Ba2ScTaO6 (P4/mmm), -3.6% isotropic strain within the (001) plane by r2SCAN => mean atomic volume 13.4 A^3/atom
ordered AlSe0.5S0.5 (P-6m2) by LDA => E_f -0.85 eV/atom
ordered In0.5Al0.5P (P-4m2) by revTPSS => mean atomic volume 23.0 A^3/atom
cadmium metaarsenate (CdAs2O6) (P-31m) by MACE-MPA-0 (machine-learned potential) => stiffness matrix element C44 39.43 GPa, ν (Hill average) 0.303, speed of sound (longitudinal, polycrystalline) 6.127 km s⁻¹, S-wave velocity of the polycrystalline material 3.256 km s⁻¹, θD from the mean sound velocity 477.4 K
In3GaSe4 (P3m1), +2% uniaxial strain along [11-20], other dimensions held by HSE06@PBE => computed Eg^dir 0.809 eV
Mg3NiAs2O9 (C2/m) by PBE+U => magnetization M 0.00 μB/atom
NbNiGe2Si2 (F222) by PBEsol => mean atomic volume 14.5 A^3/atom
CuCo (P-6m2) by PBE (remark: without LO-TO splitting) => maximum zone-center phonon frequency (no LO-TO splitting) 256 cm^-1
beta-SnF2 (P212121) by rev-vdW-DF2 => mean atomic volume 17.3 A^3/atom; vs observed: volume 18.11 Å³/atom (diffraction)
AuCo2Sn (P-6m2), ferromagnetically ordered by LDA => magnetization M 0.60 μB/atom
MnNiCl4, 2D form by PBE => ionisation energy 6.15 eV
ordered Ga0.75Al0.25N (Cm) by PBEsol => a 11.65 Å, unit-cell edge length b 3.165 Å, lattice constant c 5.478 Å, density 5.441 g/cm^3, average nearest-neighbor distance ⟨dNN⟩ 1.920 Å, β (conventional cell) 118.0 °
rock-salt mercuric telluride (Fm-3m) by PBEsol => average DOS within approximately ±0.2 eV of the Fermi level 0.569 states/eV per atom, mean Fermi speed 8.646 10⁵ m/s, polycrystalline shear modulus in the Voigt-Reuss-Hill approximation 19.73 GPa, aggregate Young's modulus Y (VRH) 53.30 GPa, total energy per atom referenced to the wurtzite (B4) structure 74.82 meV atom⁻¹, ν (Hill average) 0.351; vs observed: HgTe (F-43m): shear modulus 14.6 GPa (290 K, Hill average from single-crystal stiffnesses), Young's modulus 39.4 GPa (290 K, Hill average from single-crystal stiffnesses), Poisson's ratio 0.344 (isotropic average of measured elastic constants)
SrAl2HfO6 (P4/mmm) by LDA => computed Eg^dir 2.758 eV
rutile titania (P42/mnm), +0.5% isotropic strain within the (001) plane by GFN1-xTB (tight binding) => lowest Γ-point phonon frequency excluding acoustic modes (imaginary reported as negative) -173.6 cm^-1
SrCaZrTiO6 (P-42c) by LDA => computed electronic band gap 2.83 eV